Calculated properties

formula	symmetry	case	functional	volume [Å³/atom]	experiment
RhCo7	P-6m2, hexagonal	(11-20) biaxial strain, ε = -2.4%	PET-OMat-S (machine-learned potential)	10.7	-
Pb3Hg5S8	P3m1, trigonal	-	r²SCAN	29.3	-
TiPtIn	P63/mmc, hexagonal	-	r²SCAN	17.4	-
ZrSnSe2Te2	P-3m1, trigonal	-	r2SCAN+rVV10	28.5	-
Zr3Ti3Ta2N2	Fmmm, orthorhombic	-	rev-vdW-DF2	16.1	-
Mg2TiPb	P4/mmm, tetragonal	-	MACE-MPA-0 (machine-learned potential)	20.9	-
Mg6SnO8	Fm-3m, cubic	(001) biaxial strain, ε = -0.75%	MACE-MPA-0 (machine-learned potential)	10.8	-
Sn2Hg2SeTe3	Cmmm, orthorhombic	-	GGA-PBEsol	27.8	-
C30H36Br2N2S4	P-1, triclinic	-	rVV10	10.4	-
Sr2Zn3Al5	P-4m2, tetragonal	-	PET-OMAD-S (machine-learned potential)	20.5	-
Cd2HfTiO6	R3, rhombohedral	-	HSE	12.5	-
Ti3S5Te	P31m, trigonal	-	rev-vdW-DF2	20.4	-
ThCu2Sb2	P-3m1, trigonal	(0001) biaxial strain, ε = +2.25%	GGA-PBEsol	23.3	-
Au2InSn	P4/mmm, tetragonal	-	HSE12s	21.3	-
ZrPt6Ag	Cmmm	Cmmm order	GGA-PBEsol	15.6	-
IrPtNiSi3	Pmm2	-	PET-OMat-S (machine-learned potential)	14.3	-
lonsdaleite (C)	P63/mmc	-	r²SCAN	5.7	volume 5.56 Å³/atom (diffraction)
Cs3Rb2AuSbP	R3m, rhombohedral	-	HSE	40.4	-
D019 Ni3Sn	-	-1% uniaxial strain parallel to [0001]	r²SCAN	12.5	unstrained Ni3Sn (P63/mmc): volume 12.89 Å³/atom (diffraction)
WNi7	Fm-3m, cubic	-	EAM (force field)	11.4	-
AgCu3Al6	P3m1	-	mBEEF	15.2	-
Nb3GeN	Cmcm	-	GGA-PBEsol	14.2	-
Ru3Ni	Imm2, orthorhombic	-	HSE	12.6	-
Sn4SSeTe2	C2/m	-	AM05	28.5	-
NiPtTe10	C2/m, monoclinic	-	SevenNet-l3i5 (machine-learned potential)	29.8	-
YScO4	Cm, monoclinic	-	r²SCAN	11.8	-
SiTe	P63mc, hexagonal	-	vdW-DF	35.6	-
Pd2Al	P63/mmc, hexagonal	-	r²SCAN	14.5	-
CsCoBr3	P63/mmc, hexagonal	-	r²SCAN	31.6	-
C20H16Br2	P-1, triclinic	-	rVV10	10.2	volume 10.60 Å³/atom (133 K, diffraction)
PuPd2Si2	I4/mmm, tetragonal	(110) biaxial strain, ε = +0.8%	GGA-PBEsol	16.7	-
YGaB2O6	R-3	-	GGA-PBEsol	10.1	-